When La3AuZn2 [P4/mmm] is calculated with GGA-PBEsol (remark: without LO-TO splitting), the top optical phonon is 125 cm-1.

When Ag2SnGeBr6 [R3] (-3% uniaxial strain along [0001]) is calculated with r2SCAN meta-GGA (remark: without LO-TO splitting), the top optical phonon is 201 cm-1.

When Ta2Mo3 [Fmmm, no. 69] is calculated with r2SCAN meta-GGA (remark: without LO-TO splitting), the top optical phonon is 252 cm-1.

We ran r2SCAN meta-GGA on chalcopyrite zinc silicon nitride (under biaxial strain of +2% in the (110) plane, other dimensions fixed) (remark: without LO-TO splitting) and found that its top optical phonon is 855 cm-1.

We ran r2SCAN meta-GGA on ordered Cd0.25Zn0.75O [R3m, no. 160] (biaxial ε_∥ = -1.6%, (11-20) plane) (remark: without LO-TO splitting) and found that its top optical phonon is 595 cm-1.

When CsO4Br [F-43m] is calculated with SevenNet-l3i5 (machine-learned potential) (remark: without LO-TO splitting), the top optical phonon is 833 cm-1.

We ran r2SCAN meta-GGA on Ba3Al2MoO9 [P-3m1, no. 164] (at 4 GPa) (remark: without LO-TO splitting) and found that its top optical phonon is 765 cm-1.

When BaSrCdCl6 [Imm2, no. 44] is calculated with HSE06 hybrid DFT (remark: without LO-TO splitting), the top optical phonon is 219 cm-1.

When C2HgN2Te2 [P21/c, no. 14] is calculated with DFT-LDA (remark: without LO-TO splitting), the top optical phonon is 2148 cm-1.

When A15 Ti3Hg is calculated with HISS (remark: without LO-TO splitting), the top optical phonon is 356 cm-1.

We ran DFT-LDA on beta-tin (uniaxially strained by -1% along [001]) (remark: without LO-TO splitting) and found that its top optical phonon is 129 cm-1. As measured, Sn (β-Sn, I41/amd) has a highest zone-centre phonon of 126.6 cm⁻¹ (Γ5 mode, zero-pressure value of fit to pressure data, Raman spectroscopy).

When LiSc2TaO6 [R3] is calculated with optPBE-vdW (remark: without LO-TO splitting), the top optical phonon is 721 cm-1.

When VNbWC3 [I4mm, no. 107] (uniaxially strained by +0.5% along [100]) is calculated with GGA-PBEsol (remark: without LO-TO splitting), the top optical phonon is 749 cm-1.

When ordered Sn0.5Ge0.5 [P-3m1, no. 164] (at 4 GPa) is calculated with HSE06 hybrid DFT (remark: without LO-TO splitting), the top optical phonon is 261 cm-1.

When CuAl [P4/mmm, no. 123] is calculated with HSE06 hybrid DFT (remark: without LO-TO splitting), the top optical phonon is 245 cm-1.

We ran PET-OMAD-S (machine-learned potential) on Mg2AgGaTe4 [I-42m, no. 121] (uniaxially strained by +4.5% along [001]) (remark: without LO-TO splitting) and found that its top optical phonon is 259 cm-1.

We ran GGA-PBEsol on C54 TiSi2 [Fddd] (-2.4% biaxial strain in the (001) plane) (remark: without LO-TO splitting) and found that its top optical phonon is 448 cm-1.

We ran PET-OMat-S (machine-learned potential) on CaHfIr2Al [I-4m2, no. 119] (remark: without LO-TO splitting) and found that its top optical phonon is 304 cm-1.

When Zn2Ge2P2SbAs [P1, no. 1] (biaxial ε_∥ = +1.6%, (001) plane) is calculated with MACE-MPA-0+D3(BJ) (machine-learned potential) (remark: without LO-TO splitting), the top optical phonon is 347 cm-1.

We ran MACE-MPA-0 (machine-learned potential) on Y2Co4AlGa3 [Amm2, no. 38] (in the unit cell of Y2Rh4AlGa3) (remark: without LO-TO splitting) and found that its top optical phonon is 305 cm-1.

We ran MACE-MPA-0 (machine-learned potential) on ZnSc2O [R3m, no. 160] (remark: without LO-TO splitting) and found that its top optical phonon is 371 cm-1.

When Y4AsSbBi2 [P2/m] (on the lattice of Sc4AsSbBi2) is calculated with r2SCAN meta-GGA (remark: without LO-TO splitting), the top optical phonon is 232 cm-1.

We ran r2SCAN meta-GGA on NbSb4 [C2/c, no. 15] (remark: without LO-TO splitting) and found that its top optical phonon is 221 cm-1.

We ran r2SCAN meta-GGA on B20 RuGe [P213] (remark: without LO-TO splitting) and found that its top optical phonon is 299 cm-1.

We ran GGA-PBEsol on GaAl5P5As [Cm, no. 8] (under biaxial strain of +2% in the (001) plane, other dimensions fixed) (remark: without LO-TO splitting) and found that its top optical phonon is 422 cm-1.

When indium tantalate [Cmmm, no. 65] is calculated with PET-OMAD-S (machine-learned potential) (remark: without LO-TO splitting), the top optical phonon is 785 cm-1. Experimentally, InTaO4 (P2/c) has a highest zone-centre phonon of 829 cm⁻¹ (powder, Raman scattering).

We ran PET-OMat-S (machine-learned potential) on chalcopyrite copper gallium diselenide [I-42d, no. 122] (biaxial ε_∥ = +0.5%, (100) plane) (remark: without LO-TO splitting) and found that its top optical phonon is 228 cm-1. Experiment gives unstrained CuGaSe2 (chalcopyrite, I-42d) a highest zone-centre phonon of 273 cm⁻¹ (single crystal, E mode, Raman).

When cobalt monosilicide [Immm, no. 71] is calculated with r2SCAN meta-GGA (remark: without LO-TO splitting), the top optical phonon is 533 cm-1. In experiments on CoSi (P213), the highest zone-centre phonon is 420 cm⁻¹ (single crystal, infrared reflectivity).

We ran HSE06 hybrid DFT on HfCr2N [P4/nmm] (remark: without LO-TO splitting) and found that its top optical phonon is 590 cm-1.

When In2ZrF6 [C2/m, no. 12] (uniaxially strained by +1% along [100]) is calculated with r2SCAN meta-GGA (remark: without LO-TO splitting), the top optical phonon is 578 cm-1.

When Cu3AuInSn [P3m1, no. 156] is calculated with GGA-PBEsol (remark: without LO-TO splitting), the top optical phonon is 175 cm-1.

When InAlPAs [R3m, no. 160] is calculated with r2SCAN meta-GGA (remark: without LO-TO splitting), the top optical phonon is 419 cm-1.